How well do first-principles methods describe pyrochlore La2Zr2O7?

### Formation energy
| source | value | notes |
|---|---|---|
| hybrid DFT (HSE06) | -3.652 eV/atom | calculated |
| BLYP | -3.665 eV/atom | calculated |
| rVV10 | -3.73 eV/atom | calculated |
| PBE0 | -3.681 eV/atom | calculated |
| vdW-DF3-opt2 | -3.73 eV/atom | calculated |
| DFT (LDA) | -3.84 eV/atom | calculated |
| DFT (PBEsol) | -3.569 eV/atom | calculated |
| MS2 | -3.607 eV/atom | calculated |
| r2SCAN+rVV10 | -3.853 eV/atom | calculated |
| BEEF-vdW | -3.541 eV/atom | calculated |
| revPBE | -3.336 eV/atom | calculated |
| HSE06+D3 | -3.709 eV/atom | calculated |
| optB88-vdW | -3.805 eV/atom | calculated |
| r2SCAN+D4 | -3.854 eV/atom | calculated |
| measured | -4102 kJ/mol, or -3.865 eV/atom | formation enthalpy, powder, 298 K, high-temperature oxide melt drop solution calorimetry |

### Longitudinal speed of sound
| source | value | notes |
|---|---|---|
| DFT (r2SCAN) | 6.93 km/s | calculated |
| r2SCAN, from the elastic constants | 6.93 km/s | calculated |
| measured | 6.371 km/s | polycrystal, 98.75% dense, ultrasonic reflection |

### Poisson's ratio
| source | value | notes |
|---|---|---|
| DFT (r2SCAN) | 0.276 | calculated |
| r2SCAN0 | 0.273 | calculated |
| PBE0 | 0.273 | calculated |
| DFT (PBE) | 0.275 | calculated |
| r2SCAN+D4 | 0.276 | calculated |
| DFT (PBEsol) | 0.279 | calculated |
| hybrid DFT (HSE06) | 0.273 | calculated |
| SCAN | 0.278 | calculated |
| PBE+D3 | 0.277 | calculated |
| RPBE | 0.272 | calculated |
| vdW-DF2 | 0.271 | calculated |
| DFT (LDA) | 0.282 | calculated |
| revPBE | 0.272 | calculated |
| HSE06+D3 | 0.275 | calculated |
| measured | 0.28 | - |
| measured | 0.268 | pyrochlore, 298 K, ultrasonic pulse-echo |

### Density
| source | value | notes |
|---|---|---|
| DFT (r2SCAN) | 6.01 g/cm³ | calculated |
| BEEF-vdW | 5.88 g/cm³ | calculated |
| DFT (PBE) | 5.939 g/cm³ | calculated |
| DFT (PBEsol) | 6.139 g/cm³ | calculated |
| hybrid DFT (HSE06) | 6.06 g/cm³ | calculated |
| r2SCAN+rVV10 | 6.06 g/cm³ | calculated |
| r2SCANh | 6.04 g/cm³ | calculated |
| HSEsol | 6.19 g/cm³ | calculated |
| measured | 6.05 g/cm³ | pyrochlore, ceramic, theoretical X-ray density, XRD lattice constant |
| measured | 6 g/cm³ | pyrochlore, theoretical density from XRD lattice parameter, X-ray diffraction |

### Lattice thermal conductivity at 300 K
| source | value | notes |
|---|---|---|
| Boltzmann equation in the hybrid HSE06 | 2.1 W/(m K) | calculated |
| Slack's formula on r2SCAN's elastic constants | 9.2 W/(m K) | calculated |
| Boltzmann equation in r2SCAN | 2.35 W/(m K) | calculated |
| DFT (r2SCAN) | 2.3 W/(m K) | calculated |
| measured | 1.56 W/(m K) | thermal conductivity, pyrochlore |

### Thermal expansion at 300 K
| source | value | notes |
|---|---|---|
| PBEsol, fully quasi-harmonic | 11.1 10⁻⁶/K | calculated |
| r2SCAN, fully quasi-harmonic | 10.5 10⁻⁶/K | calculated |
| r2SCAN, quasi-harmonic to first order | 9.7 10⁻⁶/K | calculated |
| PBEsol, quasi-harmonic to first order | 10.3 10⁻⁶/K | calculated |
| DFT (r2SCAN) | 9.7 10⁻⁶/K | calculated |
| measured | 9.1 10⁻⁶/K | 293 to 1273 K |
| measured | 8.816 10⁻⁶/K | polycrystal, 98.75% dense, 295 to 1473 K, dilatometry |

### Volume
| source | value | notes |
|---|---|---|
| DFT (PBEsol) | 14.07 Å³/atom | calculated |
| rev-vdW-DF2 | 14.34 Å³/atom | calculated |
| revPBE | 14.79 Å³/atom | calculated |
| HSE06+D3 | 13.93 Å³/atom | calculated |
| DFT (r2SCAN) | 14.37 Å³/atom | calculated |
| DFT (PBE) | 14.55 Å³/atom | calculated |
| HSEsol | 13.94 Å³/atom | calculated |
| DFT (LDA) | 13.74 Å³/atom | calculated |
| MS2 | 14.22 Å³/atom | calculated |
| BLYP | 15.01 Å³/atom | calculated |
| B3LYP | 14.66 Å³/atom | calculated |
| PBE0 | 14.25 Å³/atom | calculated |
| vdW-DF-cx | 14.16 Å³/atom | calculated |
| CHGNet 0.3.0 (machine-learned potential) | 14.7 Å³/atom | calculated |
| measured | 14.26 Å³/atom | diffraction |
| measured | 14.35 Å³/atom | diffraction |

### Mean speed of sound
| source | value | notes |
|---|---|---|
| DFT (r2SCAN) | 4.29 km/s | calculated |
| measured | 4.126 km/s | polycrystal, 98.75% dense, ultrasonic reflection |